orthorhombic yttrium indium nitride (YIn2N3) (Immm, No. 71), (001) plane strained biaxially by -0.8% by PET-OMat-S (machine-learned potential) => volume per atom 13.5 Å³/atom
rhombohedral B4AlNP4 (R3m, No. 160) by GFN1-xTB (tight binding) => volume per atom 12.0 Å³/atom
SnPtSe4 (C2/m) by optB88-vdW => volume per atom 24.8 Å³/atom
In2GaAlO6 (Cm) by SevenNet-l3i5+D3(BJ) (machine-learned potential) => volume per atom 11.4 Å³/atom
trigonal SnSi5C6 (P3m1, No. 156), uniaxial [0001] strain of +1% by PET-OMat-S (machine-learned potential) => volume per atom 11.5 Å³/atom
rock-salt KCl (Fm-3m, No. 225) by PBEsol => volume per atom 30.5 Å³/atom [lab value: volume = 31.15 Å³/atom (diffraction)]
rhombohedral LaSb5O12 (R-3m, No. 166), (0001) plane strained biaxially by +2.4% by revPBE => volume per atom 16.0 Å³/atom [lab value: unstrained LaSb5O12 (R-3m): volume = 13.96 Å³/atom (293 K, diffraction)]
Sr2PtO2S2 (Imm2), at 9 GPa by PET-OMat-S (machine-learned potential) => volume per atom 17.5 Å³/atom
orthorhombic yttrium scandium aluminum nitride (YSc6AlN8) (Pmm2, No. 25) by MACE-MPA-0 (machine-learned potential) => volume per atom 11.6 Å³/atom
monoclinic indium gallium aluminum oxide (InGa2AlO6) (Cm, No. 8), (010) plane strained biaxially by -1% by MACE-MPA-0 (machine-learned potential) => volume per atom 11.4 Å³/atom
monoclinic cobalt palladium nickel germanide (CoPdNi2Ge4) (Pm, No. 6), (001) plane strained biaxially by -2.4% by PBEsol => volume per atom 13.4 Å³/atom
Ni2PAs (Amm2), +3% uniaxial strain along [010] by PET-OMat-S (machine-learned potential) => volume per atom 13.6 Å³/atom
orthorhombic InGa2P2As (Imm2, No. 44) by PBEsol => volume per atom 22.6 Å³/atom
tetragonal Mn3FePt12 intermetallic (P4/mmm, No. 123) by LDA => volume per atom 14.2 Å³/atom
rhombohedral Hf4S7Se (R3m, No. 160) by PET-OMAD-S (machine-learned potential) => volume per atom 22.4 Å³/atom
trigonal tantalum niobium carbide (TaNbC) (P3m1, No. 156), (0001) plane strained biaxially by +0.75% by LDA => volume per atom 13.6 Å³/atom
orthorhombic titanium vanadium oxide (TiVO4) (Pnc2, No. 30) by r2SCAN => volume per atom 10.0 Å³/atom
tetragonal HfZrSi2O8 (I-4m2, No. 119), at 20 GPa by PBE => volume per atom 10.3 Å³/atom
K2HgSnI6 (P4/mmm) by MACE-MPA-0 (machine-learned potential) => volume per atom 46.0 Å³/atom
layered LiCoO2 (R-3m), -1% biaxial strain in the (11-20) plane by BLYP => volume per atom 8.4 Å³/atom [lab value: unstrained LiCoO2 (R-3m): volume = 8.06 Å³/atom (diffraction)]
Cu2TlS2 (I4/mmm) by LDA => volume per atom 17.7 Å³/atom [lab value: volume = 19.09 Å³/atom (diffraction)]
B1 RbI by PET-OMAD-S (machine-learned potential) => volume per atom 48.5 Å³/atom [lab value: volume = 49.21 Å³/atom (diffraction)]
monoclinic In6P5Sb (Cm, No. 8) by PBEsol => volume per atom 26.8 Å³/atom
orthorhombic copper aluminum selenide (CuAlSe2) (Amm2, No. 38) by rev-vdW-DF2 => volume per atom 20.4 Å³/atom [lab value: CuAlSe2 (I-42d): volume = 21.54 Å³/atom (diffraction)]
orthorhombic W3Ag intermetallic (Cmmm, No. 65), at 4.5 GPa by EAM (force field) => volume per atom 16.3 Å³/atom
orthorhombic Hf2CAl (Imm2, No. 44) by PBEsol => volume per atom 15.2 Å³/atom
tetragonal zirconium titanium oxide (ZrTiO4) (I-4m2, No. 119), uniaxial [110] strain of +1% by PBEsol => volume per atom 12.8 Å³/atom
orthorhombic ZnGeN2 (Pna21) by PBEsol => volume per atom 11.4 Å³/atom [lab value: volume = 11.40 Å³/atom (diffraction)]
cubic Mg4PbSiO8 (F-43m, No. 216), (111) plane strained biaxially by +1% by MACE-MPA-0 (machine-learned potential) => volume per atom 11.3 Å³/atom
tetragonal nickel gallium selenide (NiGa2Se4) (I-42m, No. 121), (001) plane strained biaxially by +1% by SevenNet-0 (machine-learned potential) => volume per atom 24.2 Å³/atom
zinc-blende GaN by optB86b-vdW => volume per atom 11.5 Å³/atom [lab value: GaN (P63mc): volume = 11.52 Å³/atom (diffraction)]
orthorhombic TiTaAl4 intermetallic (F222, No. 22) by PBE => volume per atom 16.8 Å³/atom